crystal	symmetry	case	functional	calculated band gap [eV]	measured
HfO2	Pbca	-	DFT-r2SCAN	4.93	HfO2 (phase not stated): band gap 5.8 eV (approximate value)
CuAuO₂	R3̄m	-	DFT-r2SCAN	0.00	-
Ba₂Nb₂O₇	C2/m	at 16 GPa	mBJ	3.83	-
MgCd₂Se₃	Cmc2₁	-	DFT-PBEsol	1.21	-
CuAlBr₄	I4̄	on the lattice of CuAlCl4	DFT-HSE06	4.22	unstrained CuAlBr4 (P-42c): optical gap 4.39 eV (powder, diffuse reflectance onset)
InGaSe₃	P2₁/m	-	DFT (LDA)	0.41	-
NaMg₂AlSe₄	I4̄2m	on the lattice of NaMg2AlS4	HSE12s	4.00	-
Mg2SSe	I-42d	-	DD-RSH-CAM	4.68	-
InNbO₄	Pnc2	-	DFT-PBEsol	3.30	-
RbMgAgTe2	I-4m2	+0.5% uniaxial strain along [001]	DD-r2SCANH	2.97	-
YSc₄GaN₆	P3̄m1	on the lattice of YSc4InN6	r2SCAN0	2.25	-
Ga2Al3PSb4	R3m	-	r2SCAN+D4	0.44	-